First-principles data

- HfTa2Pt2S10 in C2/m: TM electronic density of states near the Fermi level (within about 0.4 eV) 0.296 states/eV per atom
- zinc-blende ZnSe in F-43m: PET-OMAD-S (machine-learned potential) (remark: without LO-TO splitting) highest phonon wavenumber at q = 0 (without LO–TO splitting) 208 1/cm; vs measured: highest zone-centre phonon 205 cm⁻¹ (zinc blende, powder, 300 K, Raman scattering)
- BP in P63/mmc: HSE computed energy band gap 1.19 eV; vs measured: BP (sphalerite): band gap 2.1 eV (298 K, approximate)
- LaNiO4 in P-1, +2% uniaxial strain along [001]: PET-OMat-S (machine-learned potential) average volume per atom 13.2 Å3/atom
- Hf2NiS4 in Cm: HSE avg. distance from Hf to its 7 NNs 2.606 Å
- SrMgPdGe2 in I-4m2, +4.5% shear strain between [100] and [001]: r²SCAN mean distance to the closest neighbouring atom 2.703 Å, minimum first-shell distance around Ge 2.510 Å, longest Ge–neighbour distance in the first coordination sphere 2.696 Å
- hexagonal delafossite ScCuO2: DFT-LDA average volume per atom 12.2 Å3/atom; vs measured: volume 12.78 Å³/atom (200 K, diffraction)
- rhombohedral Ga7P3As2Sb2 in R3m: r²SCAN average volume per atom 23.3 Å3/atom